Q: What does B3LYP give for MoSi2-type OsAl2?
A: The calculated band gap is 1.32 eV.

Task: estimate the HSE06+D3 result for KCu3S2 (No. 12).
Answer: calculated band gap 1.66 eV
When KCu3S2 (C2/m) is measured, the band gap is 1.46 eV (powder, UV-vis absorption).